At the r²SCAN+rVV10 level, SnTe3 (Cmcm) shows a formation enthalpy of -0.08 eV per atom.
According to DFT-PBEsol, ZnIn₄P₄Te (R3m) has a direction-averaged hole mass mh (harmonic mean) of 0.132 m0.
At the rev-vdW-DF2 level, stibnite Sb₂S₃ (+2.25% shear strain between [001] and [010]) shows a computed bandgap energy of 1.21 eV. Experimentally, unstrained Sb2S3 (orthorhombic stibnite, Pnma) has a band gap of 1.7 eV (single crystal, optical absorption).
At the DFT-r2SCAN level, Ta₆GeSb (Pm3̄) shows a cell volume per atom of 17.7 Å^3/atom.
At the PET-OMAD-S (machine-learned potential) level, MgCd2Hg2Se5 (C2/m) (remark: without LO-TO splitting) shows a highest phonon wavenumber at q = 0 (without LO–TO splitting) of 204 cm-1.
According to HSE06+D3(BJ), C₇H₁₁NO₅ (P1̄) (+2% uniaxial strain along [010], other dimensions held) has a computed direct gap Eg,dir of 3.993 eV, a direction-averaged hole mass mh (harmonic mean) of 6.675 m0 and a uniaxial normal stress (compression negative) of 0.359 GPa.
According to HISS+SOC, La₂Cu₄P₃ (I4̄m2) (on the lattice of La2Pd4P3) has a DOS near EF (about ±0.2 eV) of 0.310 states/eV per atom.
According to rVV10, PuAl3 (Pm-3m) has a computed bandgap energy of 0.00 eV.
According to DFT-PBEsol, BaSr₃O₈ (Pmm2) (+2.25% shear strain between [001] and [100]) has an optical transition energy (median) of 9.350 eV, a strain-induced change in total energy of 1.002 meV atom⁻¹ and a shear component of the stress tensor of 0.792 GPa.
At the DFT-PBEsol level, ZnNi₅ (Cmmm) (-1.5% uniaxial strain along [100]) shows a net magnetization of 0.32 Bohr magnetons per atom.
At the PET-OMAD-S (machine-learned potential) level, MgLaNi4 (F-43m) (+1.5% biaxial strain in the (001) plane) shows a strain-induced change in total energy of 2.998 meV atom⁻¹ and a mean biaxial stress (tension positive) of 2.149 GPa.
At the DFT-r2SCAN level, MoN (P6₃/mmc) (-1.5% biaxial strain in the (11-20) plane, other dimensions held) (remark: doubtful) shows a strain-induced change in total energy of 13.46 meV atom⁻¹.
At the r²SCAN+SOC level, TaNb2Mo3 (P4/mmm) shows a DOS near EF (about ±0.4 eV) of 0.696 states/eV per atom.
At the DFT-PBEsol level, CoIn₂TiO₆ (R3) (+2.25% biaxial strain in the (0001) plane, other dimensions held) (remark: doubtful: the gap is so narrow that the bands may be inverted) shows a conduction-band effective mass of 1.40 m0.
At the DFT-PBEsol level, NaIn₄I₅ (R3̄m) shows a conduction-band effective mass of 0.38 m0.
According to DFT-HSE06, BaCu₄P₂ (R3̄m) (-2% biaxial strain in the (0001) plane) has a DOS near EF (about ±0.2 eV) of 0.165 states/eV per atom.